Computed values

* K4Au2PBi (Amm2), +2% uniaxial strain along [100]: r2SCAN volume per atom 32.5 A^3/atom
* W2FeB2 (P4/mbm): PBEsol E_form -0.44 eV atom⁻¹
* platinum monogermanide (PtGe) (P63/mmc): PET-OMat-S (machine-learned potential) second-order elastic constant C44 44.93 GPa, VRH Poisson's ratio 0.339, polycrystalline longitudinal elastic wave velocity v_l 3.875 km/s, transverse wave speed c_T in a polycrystalline solid 1.914 km/s, elastic Debye temperature θ_D 245.5 K; vs lab value: PtGe (orthorhombic MnP-type, Pnma): Debye temperature 274 K (ceramic, calorimetric, low-temperature specific heat fit below 6 K)
* MoCo2Pt (P4/mmm): SevenNet-0 (machine-learned potential) bulk modulus B_0 235 GPa
* Cu2HgSiS4 (I-42m): PET-OMAD-S (machine-learned potential) volume per atom 18.7 A^3/atom
* PtI2Br (C2/c), +2% equibiaxial strain in (001): PBEsol strain-induced change in total energy 1.784 meV per atom, average in-plane stress (σ_xx + σ_yy)/2 (tensile > 0) 0.483 GPa
* SnPt3S4Se4 (P3m1), at a pressure of 1 GPa: GFN1-xTB (tight binding) volume per atom 17.2 A^3/atom
* Na2CdBr4 (Cmmm): HSE06 (remark: doubtful) directionally averaged hole effective mass (harmonic mean) 1.896 m0
* Ga5AlN3As3 (P3m1): HSE06 electronic DOS in a window of about ±0.4 eV centered on the Fermi energy 0.068 states/eV per atom
* CeNiSi (P63/mmc): HSE06 calculated electronic band gap 0.22 eV
* CdSnO2 (Imma): HSE06+D3 volume per atom 17.4 A^3/atom
* Cd2SnS3 (Immm): HSE06 (remark: doubtful: it includes the strain energy of another functional's geometry) E_form -0.53 eV atom⁻¹
* Zr3S4Te2 (P3m1), at 1.5 GPa: vdW-DF2 electronic DOS in a window of about ±0.2 eV centered on the Fermi energy 0.257 states/eV per atom
* Ba5BiPO2 (Cm): r2SCAN volume per atom 32.6 A^3/atom
* Ni5AgIn9 (P31m), +2% equibiaxial strain in (0001): HSE06 electronic DOS in a window of about ±0.4 eV centered on the Fermi energy 0.257 states/eV per atom, average in-plane stress (σ_xx + σ_yy)/2 (tensile > 0) 3.314 GPa
* Co3PtAl4 (Pmmm): PBEsol volume per atom 12.1 A^3/atom